First-principles data

Q: What does GFN1-xTB (tight binding) give for SnSi$_{3}$C$_{4}$ (space group P3m1, #156)?
A: The calculated minimum direct band gap is 2.733 eV.

Q: What does DFT-LDA give for BaSrNb2O6 (space group Fm-3m)?
A: The atomic volume is 13 Å3/atom.

Q: What does PET-OMAD-S (machine-learned potential) give for CSi$_{2}$N$_{4}$ (space group P2$_{1}$/m, #11)?
A: The heat of formation is -0.6 eV/atom.

Task: estimate the PET-OMat-S (machine-learned potential) result for Sn$_{2}$GeC (space group P$\bar{4}$m2, #115).
Answer: atomic volume 23 Å3/atom

Q: What does DFT-LDA give for InGaAl2SbAs3 (space group Pm) (at 3 GPa)?
A: The atomic volume is 24 Å3/atom.

Q: What does MEAM (force field) give for MnFe$_{2}$Ni (space group C2/m, #12)?
A: The lowest zone-centre optic mode frequency (negative when imaginary) is 114.5 cm^-1.

Q: What does r²SCAN give for Ge$_{2}$As$_{2}$Te$_{5}$ (space group P$\bar{3}$m1, #164) (+2% biaxial strain in (0001), no Poisson relaxation)?
A: The calculated band-gap energy is 0.3 eV.

Q: What does PBE+D3(BJ) give for BrF$_{3}$ (space group Cmc2$_{1}$, #36) (ε$_{biax}$ = +0.5% in the (001) plane) (remark: doubtful)?
A: The lattice parameter a is 5.702 angstrom and the b-axis lattice constant is 7.968 angstrom.
In the lab, BrF3 (Cmc21) shows a = 5.315, b = 7.305, c = 6.624 Å (diffraction, on the paper's own axes).